Simulation summary

1. pyrite-type silicon dioxide [Pa-3, no. 205]: AM05 Hill-averaged Poisson ratio 0.219, longitudinal wave speed c_L in a polycrystal 11.85 km s⁻¹, shear sound speed (polycrystalline) 7.110 km s⁻¹, elastic-constant Debye temperature T_D 1205 K; vs lab value: SiO2 (P3221): transverse speed of sound = 4.05 km/s (from the elastic constants, on a single crystal); SiO2 (amorphous): Poisson's ratio = 0.17; SiO2 (hexagonal, P3121): Debye temperature = 602 K (from elastic constants, from elastic data); SiO2 (quartz, P3121): longitudinal speed of sound = 5970 m/s (mean over crystal orientations)
2. zincblende cuprous chloride: GFN1-xTB (tight binding) Hill-averaged Poisson ratio 0.401, longitudinal wave speed c_L in a polycrystal 4.411 km s⁻¹, shear sound speed (polycrystalline) 1.792 km s⁻¹, elastic-constant Debye temperature T_D 219.3 K; vs lab value: Poisson's ratio = 0.396 (zincblende, Hill average from single-crystal stiffnesses, ultrasonic pulse), longitudinal speed of sound = 3.512 km/s (zincblende, Hill average from single-crystal stiffnesses, ultrasonic pulse), transverse speed of sound = 1.456 km/s (zincblende, Hill average from single-crystal stiffnesses, ultrasonic pulse), Debye temperature = 240 K (sphalerite, 300 K)